First-principles data

compound & space group & expt. & theory & remark & result \\
\hline
tetragonal SnK$_{2}$Cl$_{6}$ & - & SnK2Cl6 (Fm-3m): formation enthalpy -1482 kJ/mol, or -1.707 eV/atom (powder, 298 K, experimental value quoted from the HSC Chemistry 8 database) & rSCAN & doubtful: it includes the strain energy of another functional's geometry & enthalpy of formation -1.70 eV per atom \\
GeSi2 & P-3m1 & - & DFT-PBE & - & VRH shear modulus G 57.33 GPa; E$_{VRH}$ 138.6 GPa; single-crystal elastic constant C11 163.3 GPa; single-crystal elastic constant C12 42.08 GPa; single-crystal elastic constant C13 32.95 GPa \\